Computed values

GGA-PBE gives hafnium titanate (#166) a formation energy of -3.03 eV per atom. When HfTiO4 (orthorhombic alpha-PbO2 type, disordered, Pbcn) is measured, the formation enthalpy is -2034 kJ/mol (powder, 298 K, oxide-melt solution calorimetry with tabulated oxide enthalpies).

DFT-LDA predicts that GaAlAsSb (#156) (uniaxial strain ∥ [0001]: +1.6%) has a lowest optical phonon frequency at Γ (imaginary shown as negative) of 53.73 cm^-1.

DFT-LDA gives La2Mn3AuSi4 (#115) (remark: doubtful) a density of electronic states g(E) within roughly 0.2 eV on either side of the Fermi level of 0.919 states/eV per atom.

GGA-PBE predicts that PbFe2SnO6 (#146) has a polycrystalline transverse sound velocity of 2.484 km s⁻¹ and a Debye characteristic temperature from elastic data of 358.4 K.

HSE06@PBE gives BaAl2ZrO6 (#155) a theoretical VBM–CBM gap of 5.00 eV.

r2SCAN+rVV10 gives hexagonal tungsten silicide (biaxially strained by +1% in the (11-20) plane) a theoretical smallest direct gap of 0.805 eV.

PBE+SOC gives rock salt calcium monotelluride (#225) a volume of 32.9 Å³ per atom. Measurements on it find a volume of 31.93 Å³/atom (diffraction).

DFT-LDA gives CdMg2ZnS3Se (Cm) (+1.2% biaxial strain in the (001) plane) a volume of 22.8 Å³ per atom.

MACE-MPA-0 (machine-learned potential) gives MgZnO2 (#31) (uniaxial strain ∥ [001]: -1.5%) a volume of 12.2 Å³ per atom.

GGA-PBE predicts that Si2CSn (#25) (pressure: 3 GPa) has a lattice parameter a of 3.213 angstrom, a b lattice parameter of 3.924 angstrom, a unit cell dimension c of 5.458 angstrom, a mass density of 4.509 g cm⁻³, an average nearest-neighbor distance of 2.096 angstrom and a d_min(C–first shell) of 1.901 angstrom.

revPBE+D3(BJ) predicts that Al3P2As (P3m1) (+2.4% biaxial strain in the (0001) plane) has a volume of 21.3 Å³ per atom.

MACE-MPA-0 (machine-learned potential) predicts that Al2B3N2P3 (Cm) has a formation energy of -0.37 eV per atom.